DFT results

## orthorhombic indium aluminum arsenide (In₂Al₃As₅) (Imm2, no. 44), (100) surface, thickness t = 4.1 Å
PBE0@PBE results
theoretical energy band gap: 3.08 eV

## trigonal indium gallium nitride (InGaN₂) (P3m1, no. 156)
PBE results
theoretical energy band gap: 0.21 eV
measured: In0.5Ga0.5N (alloy, wurtzite, P63mc): band gap = 1.75 eV (film, 295 K, optical absorption)

## GaP, (110) film, about 8 Å thick
vdW-DF-C09 results
theoretical energy band gap: 1.15 eV

## orthorhombic GeSi₅ (Imm2, no. 44)
PBE0@PBE results
theoretical energy band gap: 1.69 eV

## magnesium zinc oxide (MgZnO₂), (001) thin film, approx. thickness: 9 Å, orientation: {100} (parent cubic basis)
HSE06@PBE results
theoretical energy band gap: 2.92 eV

## lanthanum hydride (LaH₂), (111) thin film, film thickness ~10 Å
PBE results
theoretical energy band gap: 0.00 eV

## monoclinic As₄S₃Se₃ (Cm, no. 8)
GLLB-SC results
theoretical energy band gap: 1.29 eV
measured: As4S3Se3 (amorphous): optical gap = 2.0 eV

## tetragonal zinc mercury sulfide (ZnHgS₂) (P4̄m2, no. 115)
r2SCAN0 results
theoretical energy band gap: 2.52 eV